CsLaS2 (R-3m): theory against experiment

### Lattice constant c
| source | value | notes |
|---|---|---|
| r²SCAN | 24.25 Å | calculated |
| PBEsol | 23.78 Å | calculated |
| HSE06 | 24.16 Å | calculated |
| PBE | 24.2 Å | calculated |
| measured | 24.08 Å | α-NaFeO2 type, X-ray diffraction |

### Lattice constant a
| source | value | notes |
|---|---|---|
| PBE | 4.35 Å | calculated |
| r²SCAN | 4.334 Å | calculated |
| HSE06 | 4.33 Å | calculated |
| PBEsol | 4.285 Å | calculated |
| measured | 4.306 Å | α-NaFeO2 type, X-ray diffraction |
| measured | 4.303 Å | - |